[r2SCAN meta-GGA] V₃N₂ in C2/m: V/N = 9.8 A^3/atom
[r2SCAN meta-GGA] Cu2CdGeTe3Se in Cm: V/N = 27.2 A^3/atom
[r2SCAN meta-GGA] L12 PdCu3 in Pm-3m: V/N = 12.4 A^3/atom; vs observed: volume = 12.56 Å³/atom (diffraction)
[r2SCAN meta-GGA] cubic Laves phase ScIr₂: V/N = 16.6 A^3/atom; vs observed: volume = 16.53 Å³/atom (diffraction)